First-principles data

When La₂Be₂O₅ in C2/c is calculated with PBEsol ΔSCF, scaled to measurement, the estimated energy of Ce³⁺'s lowest 4f-5d absorption is 3.61 eV. When LiAlTe₂ in R3 is calculated with r2SCAN+rVV10, the shear modulus is 5 GPa and the Young's modulus is 14 GPa. When NaBa₄SiS₄ in C2 is calculated with r2SCAN, the calculated least direct gap is 1.56 eV. We ran r2SCAN+rVV10 on Li₂VF₆ in R-3 and found that its volume is 10.9 Å³ per atom. We ran r2SCAN on Li₂Sr₃CaY₂Mg₁₀N₁₂ in P3m1 and found that its bulk modulus is 112 GPa. We ran r2SCAN on ThCoSi₃ (1 0 0) in I4mm (non-spin-polarized) and found that its surface energy is 1.41 J/m². We ran HSE06 on MgSnO3 in Ibca and found that its complexity factor of the electrons in HSE06 is 1, its electron mass in HSE06, in the lightest direction is 0.30 mₑ, its electron mass in HSE06, in the heaviest direction is 0.33 mₑ, its assured complexity factor of the electrons in HSE06 is 1, its assured density-of-states mass of the electrons in HSE06 is 0.31 mₑ and its least vertical distance from the electrons' band to the next, near its edge, in HSE06, up to 5 eV is 3.20 eV. When Tl₂SiO₅ in C2/c is calculated with r2SCAN, the shear modulus is 39 GPa and the Young's modulus is 106 GPa. We ran band alignment in G0W0 (on r2SCAN's bands) on CaSi₂O₅ (1 0 0) in Pnma and found that its ionisation energy by G0W0 at the most stable face is 8.16 eV and its electron affinity by G0W0 at the most stable face is 0.19 eV. When La₃Be₂B₄ in P-3m1 is calculated with r2SCAN+rVV10, the density is 5.74 g/cm³, the energy above competing phases is 341 meV/atom, the cohesive energy is 5.12 eV/atom and the states at Fermi level is 0.66 per eV per atom. When CdBeSe2 in I-42d is calculated with r2SCAN+rVV10, the density is 5.30 g/cm³, the energy above competing phases is 23 meV/atom and the cohesive energy is 3.47 eV/atom. When KNb₃Cl₈ in P3m1 is calculated with HSE06, the calculated band gap is 1.69 eV. When Ti5CN3 in R3 is calculated with PBEsol, the mean surface energy of the equilibrium shape is 1.81 J/m², the share of the equilibrium shape on its main form of face is 100 %, the flatness of the equilibrium shape is 1.01, the elongation of the equilibrium shape is 1, the sphericity of the equilibrium shape is 0.81 and the formation energy of a 5 nm particle is -1.398 eV per atom. When AcAsS in C2/m is calculated with r2SCAN, the volume is 26.7 Å³ per atom. We ran HSE06 on Mg2Ti5N8 in C2/m and found that its calculated band gap is 1.19 eV. We ran r2SCAN on Os₃As₂S₄ in P2₁/c and found that its energy of the cheapest swap of two unlike atoms is 5.60 eV. When Sc₅Ru₃ (0 0 1) in P4/mmm is calculated with r2SCAN (remark: on the first side of (001), next to Sc), the barrier to splitting gaseous CH4 in r2SCAN is 0.76 eV and the transition-state energy for splitting CH4 in r2SCAN is 0.76 eV. When Ca₃V₂O₈ (01-15) in R-3m is calculated with r2SCAN+rVV10, the surface energy is 0.91 J/m². We ran r2SCAN on CaRuAl₂ in Cmcm and found that its formation energy is -0.44 eV per atom. When BaMgTaN3 in Cmcm is calculated with r2SCAN, the density is 7.26 g/cm³ and the cohesive energy is 5.65 eV/atom. We ran r2SCAN on RbBa2La5Cu10Au2 in R-3m and found that its magnetic moment is 0.00 μB per atom. We ran the RPA on the rivals' mixture (on r2SCAN's orbitals) on Ta₃Au₂C₂ in R-3m and found that its energy above the rivals' mixture by the RPA is 27 meV per atom. We ran r2SCAN on Ni6Zn3Al2Ge3 in Ia-3 and found that its formation energy is -0.34 eV per atom. We ran r2SCANh on Mg₃MoN₄ in Pmn2₁ and found that its formation energy is -0.99 eV per atom. We ran PBEsol on MgTi₂O₄ (1 3 0) in Cmcm and found that its surface energy is 1.21 J/m². When BiBO₃ in P2₁3 is calculated with r2SCAN, the density is 6.54 g/cm³, the energy above competing phases is 75 meV/atom and the cohesive energy is 5.31 eV/atom. We ran r2SCAN+rVV10 on Th₂CdZnAs₂N₂ in Pccm and found that its shear modulus is 47 GPa and its Young's modulus is 119 GPa. We ran HSE06 on Ga₂SiO₅ in C2/c and found that its calculated least direct gap is 5.45 eV and its calculated band gap with spin-orbit coupling is 5.37 eV. We ran the study of adsorption in HSE06+D4 (starting from r2SCAN's structures) on BaNi₃As₂ (0 0 1) in C2/m and found that its adsorption energy of H by HSE06+D4 is -0.32 eV, its adsorption energy of S by HSE06+D4 is -1.48 eV and its adsorption energy of H less that of S by HSE06+D4 is 1.16 eV. When Cu2MgGeTe4 in I-42m is calculated with HSE06 with spin-orbit coupling, the calculated band gap is 0.67 eV. We ran r2SCAN+rVV10 on Mg₂TeS (2 1 0) in Pna2₁ and found that its surface energy is 0.55 J/m². We ran r2SCAN+rVV10 on YBi₃(AsO₄)₄ in P-4 and found that its formation energy is -1.79 eV per atom.